Simulation summary

The (11-20) surface of Ga2NP (P3m1) (5.3 Å film) was studied in r²SCAN, where its VBM depth below vacuum equals 5.6 eV.
The (100) surface of TiO2(B) (C2/m) (17.3 Å film) was studied in PBEsol, where its VBM depth below vacuum equals 7.5 eV. As measured, TiO2 (anatase, I41/amd) has an ionisation energy of 7.3 eV (valence band maximum relative to vacuum).
Within optB88-vdW, the (11-20) facet of Sn2STe (R-3m, no. 166) (slab thickness = 4.3 Å) is found to have a VBM depth below vacuum of 4.8 eV.
Within optB88-vdW, the (010) surface of orthorhombic MgSiN2 (Pna21) (13.0 Å film) is found to have a VBM depth below vacuum of 5.6 eV.
A freestanding sheet of Sb6Se2Te7 (C2/m, no. 12) (1-layer) was studied in LDA, where its VBM depth below vacuum equals 5.3 eV.
The (0 0 1) facet of lead diiodide (PbI2) (P42/mnm, no. 136) (slab thickness = 11.8 Å) was studied in PBEsol, where its VBM depth below vacuum equals 5.9 eV.
The (10-10) facet of Ga2AlIn3N6 (P31m, no. 157) (slab thickness = 5.1 Å) was studied in HSE06@PBE, where its VBM depth below vacuum equals 6.1 eV.
The (1 0 0) facet of In2SeS (Pmn21, no. 31) (slab thickness = 8.2 Å) was studied in PBE, where its VBM depth below vacuum equals 5.7 eV.
Within revPBE, the (1 1 0) facet of anatase-type zirconium oxide (slab thickness = 8.5 Å) is found to have a VBM depth below vacuum of 6.2 eV.
The (0 1 0) facet of VTaO5 (P21/m, no. 11) (slab thickness = 7.4 Å) was studied in r²SCAN, where its VBM depth below vacuum equals 6.9 eV.
Within r2SCAN+D3(BJ), a sheet of β-InSe (P63/mmc) (1 layer) is found to have a VBM depth below vacuum of 6.3 eV.
The (0 1 0) facet of magnesium germanium arsenide (MgGeAs2) (Pna21, no. 33) (slab thickness = 8.4 Å) was studied in SCAN, where its VBM depth below vacuum equals 5.4 eV.
A freestanding sheet of indium monosulfide (InS) (P63/mmc, no. 194) (3L) was studied in PBE+D3(BJ), where its VBM depth below vacuum equals 6.0 eV.
The (11-20) facet of delafossite copper indium oxide (R-3m, no. 166) (slab thickness = 10.1 Å) was studied in r²SCAN, where its VBM depth below vacuum equals 4.5 eV.
A sheet of Ge2Al2S5 (P-3m1) (1 layer) was studied in LDA, where its VBM depth below vacuum equals 5.6 eV.
The (0 1 0) facet of CaSrSi (Pnma, no. 62) (slab thickness = 9.8 Å) was studied in HSE06@PBE, where its VBM depth below vacuum equals 3.0 eV.
Within LAK, a freestanding sheet of 3R-molybdenum(IV) sulfide (R3m, no. 160) (1-layer) is found to have a VBM depth below vacuum of 6.2 eV. Measurements on MoS2 (2H monolayer, P63/mmc) find an ionisation energy of 6.02 eV (monolayer, UPS).
The (0 1 0) facet of GeSiO4 (Pc, no. 7) (slab thickness = 21.2 Å) was studied in PBE, where its VBM depth below vacuum equals 8.0 eV.
Within PBE, the (11-20) facet of SnGe2S3 (P3m1, no. 156) (slab thickness = 5.8 Å) is found to have a VBM depth below vacuum of 4.4 eV.
Within PBE+U, the (100) surface of tetragonal SrTiO3 (I4/mcm) (8.3 Å film) is found to have a VBM depth below vacuum of 5.8 eV. As measured, SrTiO3 (cubic perovskite, Pm-3m) has an ionisation energy of 7.5 eV ((001) face, photoelectron spectroscopy).
A sheet of PtSSe (P21/m) (2 layers) was studied in PBE+rVV10L, where its VBM depth below vacuum equals 5.2 eV.
Within LAK, the (110) surface of BeTe (F-43m) (6.0 Å film) is found to have a VBM depth below vacuum of 5.6 eV.
Within PBE+D3(BJ), a freestanding sheet of Bi2OS2 (P4/nmm, no. 129) (2L) is found to have a VBM depth below vacuum of 5.0 eV.
A freestanding sheet of gallium(II) selenide (GaSe) (biaxially strained in-plane by +2%) was studied in PW91, where its VBM depth below vacuum equals 5.8 eV.